First-principles data

L21 Ir$_2$MnGa / DFT-r2SCAN / root-mean-square Fermi speed ⟨v_F²⟩^(1/2): 5.00 10⁵ m/s / ω$_p$ (E ∥ a): 4.51 eV / intraband plasma frequency for b-axis polarisation: 4.51 eV / ω$_p$,c: 4.51 eV
orthorhombic FeB$_4$ / r2SCAN+rVV10 / G-modulus: 208 GPa / Young's modulus (Y): 502 GPa
orthorhombic Sr$_2$Zn$_3$ [Cmcm, orthorhombic] / a search for other structures (r2SCAN, from learned potentials' guesses) / ΔE from this crystal to the lowest-energy alternative found by structure search: -15 meV per atom
HgInGaSe4 [I-4] / DFT-HSE06 / calculated direct gap E$_g$^dir: 1.66 eV
Ca$_2$FeIrO$_6$ double perovskite / DFT-r2SCAN / G-modulus: 78 GPa / Young's modulus (Y): 203 GPa
AgP3Se6 [C2] / the RPA on parting layers (on PBEsol's orbitals, with r2SCAN+D4's spacing and relaxation) / RPA interlayer binding energy: 16.5 meV/Å^2
rock-salt RbBr [Fm-3m], (311) surface / DFT-r2SCAN / surface energy σ: 0.23 J m-2
orthorhombic Mn$_2$B$_3$ [Cmcm, orthorhombic] / DFT-r2SCAN (remark: the magnetic order is undecided) / maximum local magnetic moment: 2.79 μ_B / saturation magnetisation μ_0M_s: 0.00 T / Fermi-level spin polarization magnitude: 0.00 % / FM stabilisation energy against the most favourable competing order: -4 meV per magnetic atom
Mg4VO5 [I4/m] / r2SCAN+rVV10 / energy of the next band above the CBM at the same k-point, relative to the CBM: 1.03 eV / smallest separation ΔE$_{min}$ to the next band for near-edge hole states: 0.00 eV / smallest principal effective mass of holes: 15.87 m0 / energy separation between the VBM and the opposite-spin valence band edge: 0.00 eV / energy separation between the highest and second-highest valence bands at the VBM k-point: 0.00 eV
alpha′-FeCo / DFT-r2SCAN / bulk modulus B: 200 GPa [lab value: bulk modulus = 188 GPa (300 K)]
tetragonal Ag$_2$BeSnS$_4$ [I$\bar{4}$, tetragonal], neutral $\mathrm{V_{S}}$ defect / HSE06+D3 / net magnetic moment of the vacancy supercell relative to the pristine supercell: 0.00 μ_B
LaAuSb2 [P4/nmm] / r2SCAN+rVV10 / bulk modulus B: 74 GPa